ordered ScP₀.₈Sb₀.₂ (space group R3̄m, no. 166), fixed Y₅P₄Sb cell by r2SCAN -> mean distance to the nearest neighbour 2.843 Å, mean distance from the Sc site to its 6 nearest neighbours 2.894 Å
TaSe₂ (space group Fmm2, no. 42), +2% isotropic strain within the (010) plane by r2SCAN+D3(BJ) -> volume 23 Å³ per atom; vs measured: unstrained TaSe2 (P63/mmc): volume = 21.58 Å³/atom (diffraction)
Hf₂Ni₂AlAs (space group I4̄2d, no. 122), [001] axis strained uniaxially by +2% by HSE06 -> lattice constant a 5.808 Å, lattice constant c 11.98 Å, density 9.473 g/cm³, mean distance to the nearest neighbour 2.531 Å, shortest distance from As to its first shell of neighbours 2.523 Å, longest distance from As to its first shell of neighbours 2.523 Å
CrV3P4 (space group Pm), +1% biaxial strain in the (001) plane by HSEsol -> calculated band gap 0.0 eV
Zr₄FeAl₂O (space group P3̄m1, no. 164) by PBEsol+DMFT -> calculated band gap 0.0 eV
Cu₂AlBO₄ (space group I4̄, no. 82) by TPSS (remark: doubtful: it includes the strain energy of another functional's geometry) -> formation energy -1.7 eV per atom
SnHfS3Te (space group P3m1) by LAK (remark: doubtful: it includes the strain energy of another functional's geometry) -> formation energy -1.0 eV per atom
Ba2LuBiO6 (space group C2/m) by HSE06 -> volume 15 Å³ per atom
TaW₄ (space group I4/m, no. 87) by LDA -> density of states within about 0.2 eV of the Fermi level 0.378 states/eV per atom
SnTeS₄ (space group P1̄, no. 2) by PET-OMat-S+D3(BJ) (machine-learned potential) -> volume 23 Å³ per atom
Ba2YFe3O8 (space group P4/mmm), -2.25% biaxial strain in the (100) plane by HSE06 -> largest spin moment on one atom 4.238 μB; vs measured: unstrained Ba2YFe3O8 (P4/mmm): ordered moment = 3.49 μB (for Fe, 295 K, neutron powder diffraction)
Li₇Nb₁₂O₂₄ (space group P1̄, no. 2) by PBEsol -> formation energy -2.5 eV per atom
Ag₆AlSn₃ (space group Cm, no. 8), fixed Ag₆AlGa₃ cell by LDA (remark: doubtful) -> density of states within about 0.2 eV of the Fermi level 0.294 states/eV per atom
VIr₂Zn (space group P4/mmm, no. 123) by PBEsol -> elastic Debye temperature 362.1 K
ordered Ge₀.₅Si₃.₅C (space group R3m, no. 160), (112̄0) in-plane biaxial strain of -1.5%, no out-of-plane cell relaxation by GFN1-xTB (tight binding) -> density of states within about 0.2 eV of the Fermi level 0.076 states/eV per atom
Sr2ZnPSb (space group Cmc21), at 4 GPa by EV93 -> median energy of the optical transitions 3.310 eV
Ge₂H₂Cl₄ (space group P2₁/c, no. 14) by HSE06 -> calculated band gap 5.4 eV
CB₄Cl₆O (space group R3m, no. 160), at a pressure of 1.5 GPa by r2SCAN+D4 (remark: doubtful) -> electron effective mass 1.85 electron masses
Cu₃Co₅O₈ (space group C2/m, no. 12) by PBE+U -> lattice constant a 11.12 Å, lattice constant b 5.806 Å, lattice constant c 5.769 Å, β of the conventional cell 119.5 °
Mo₂VReTe₈ (space group Imm2, no. 44) by HSE06 -> calculated band gap 0.9 eV
Ag7Cu (space group I4/mmm) by EAM (force field) -> shear modulus (Hill average) 33.84 GPa, Young's modulus (Hill average) 92.18 GPa, elastic constant C11 135.7 GPa, elastic constant C12 100.7 GPa, elastic constant C13 98.82 GPa, elastic constant C33 135.7 GPa
Cu₈Al (space group I4/mmm, no. 139) by MACE-MPA-0 (machine-learned potential) -> shear modulus (Hill average) 44.69 GPa, Young's modulus (Hill average) 120.1 GPa, elastic constant C11 221.2 GPa, elastic constant C12 50.36 GPa, elastic constant C13 115.8 GPa, elastic constant C33 151.4 GPa
S (space group I4/mmm, no. 139), at a pressure of 3 GPa by HISS -> calculated band gap 0.0 eV; vs measured: S (orthorhombic, Fddd) at ambient pressure: band gap = 2.6 eV
Cd₂Mg₄S₅Se (space group P3m1, no. 156), strained +1.5% in shear between [112̄0] and [0001] by PBE0 -> calculated band gap 3.0 eV